Compound	Symmetry	Case	measured	Theory	Volume per atom [Å3/atom]
Ta2Mn3Al	P4/mmm	-3.6% (110) biaxial strain	-	optB86b-vdW	13.0
C4N5S3	P-1	-	volume = 14.26 Å³/atom (293 K, diffraction)	HSE06+D3(BJ)	13.5
Sr2CuInO3S	P4/nmm	-	-	SG4	16.0
Sc5Ag4Tl	P4/mmm	-	-	OFR2	20.1
NaLaTi2O6	P4/mmm	uniaxial [110] strain of -0.8%	-	DFT (r2SCAN)	11.7
Ge3SnSe2Te2	P4mm	-	-	DFT (r2SCAN)	26.5
Hf8Pt	I4/mmm	-	-	DFT (r2SCAN)	20.8
In5AlP5Sb	Pmm2	-	-	DFT (r2SCAN)	26.1